Simulation summary

| crystal | space group | case | theory | remark | computed band gap [eV] | measured |
|---|---|---|---|---|---|---|
| trigonal TiVSiC3 | #156 | - | HISS | - | 0.0 | - |
| Lu2Al2GaN5 | R-3m | -3.6% uniaxial strain along [1-100] | PBE0 | - | 2.7 | - |
| trigonal PbCdSeTe | #156 | pressure: 3 GPa | DFT-LDA | doubtful: the gap is so narrow that the bands may be crossed or inverted | 0.0 | - |
| orthorhombic V5Zr | #65 | - | GGA-PBEsol | - | 0.0 | - |
| tetragonal Au3Pd | #139 | - | HSE06 hybrid DFT | - | 0.0 | - |
| In4AsPSb2 | I-4 | +2% uniaxial strain along [001] | r2SCAN meta-GGA | - | 0.2 | - |
| Ta2O5 | Cmmm | started as P2/m | DFT-LDA | - | 2.1 | Ta2O5 (phase not stated): band gap 3.9 eV |
| trigonal ZnCd5S5Se | #156 | - | GGA-PBEsol | - | 1.1 | - |
| tetragonal Al4Ta | #87 | - | r2SCAN+SOC | - | 0.0 | - |
| Cu2O | Pn-3m | +0.75% uniaxial strain along [111] | LDA+U | - | 1.0 | unstrained Cu2O (cuprite, Pn-3m): band gap 2.1 eV |
| orthorhombic Sc2Lu2S4BrCl3 | #42 | - | r2SCANh | - | 3.1 | - |
| cubic Ga2CuPd | #225 | - | HSE06 hybrid DFT | - | 0.0 | - |
| hexagonal barium aluminate | #182 | +1.8% [1-100]/[0001] shear strain | HSE06 hybrid DFT | - | 5.6 | unstrained BaAl2O4 (P63): band gap 5.8 eV (approximate) |
| rhombohedral ordered In0.2Ga0.8P | #160 | - | SG4 | - | 1.1 | - |
| orthorhombic Ag2GeTe2Se | #36 | using the Ag2GeTe2S cell parameters | HSE06 hybrid DFT | - | 0.8 | - |
| rhombohedral GePb5C2 | #160 | - | HSE12s | - | 0.0 | - |
| orthorhombic AlGaB2N4 | #38 | +1.6% biaxial (001) strain at constant perpendicular cell length | HSE06 hybrid DFT | - | 4.4 | - |
| Mo2GeSi3 | Pmm2 | on the lattice of Ti2GeSi3 | HSE06 hybrid DFT | - | 0.0 | - |
| cubic CuMn3 | #221 | - | optB86b-vdW | - | 0.0 | - |
| orthorhombic ordered Si0.75Ge0.25O2 | #47 | - | vdW-DF-cx | - | 3.5 | - |
| tetragonal Au2MgCaBa | #119 | - | HSE06 hybrid DFT | - | 0.0 | - |
| monoclinic Cd2Ag4Si2Se7S | #6 | - | GGA-PBEsol | - | 0.4 | - |
| monoclinic AgCu2ScY2O6 | #5 | - | r2SCAN meta-GGA | - | 2.7 | - |
| orthorhombic PdLi2O2 | #71 | - | HSE06 hybrid DFT | - | 3.2 | - |
| monoclinic wolframite-type copper tungstate | #13 | +3% biaxial (010) strain at constant perpendicular cell length | HSE06 hybrid DFT | not the ground state | 2.9 | unstrained CuWO4 (triclinic, wolframite-related, P-1): band gap 2.3 eV (300 K, optical absorption) |
| cubic Lu4C3 | #220 | using the Sc4C3 cell parameters | HISS | - | 0.8 | - |
| triclinic C4F12P2 | #2 | pressure: 1 GPa | r2SCAN+D3(BJ) | - | 4.2 | - |
| tetragonal Ag3Zr2 | #139 | - | GAM | - | 0.0 | - |
| monoclinic nickel tungstate | #13 | - | PBEsol+DMFT | not the ground state | 3.0 | band gap 2.97 eV (wolframite) |
| rhombohedral FeTlB2O6 | #148 | - | HSE06 hybrid DFT | not the ground state | 3.0 | - |
| cubic SnNiNb | #216 | pressure: 4.5 GPa | HSE12s | - | 0.0 | - |
| cubic RhAgRb2F6 | #225 | - | HSE06 hybrid DFT | - | 3.8 | - |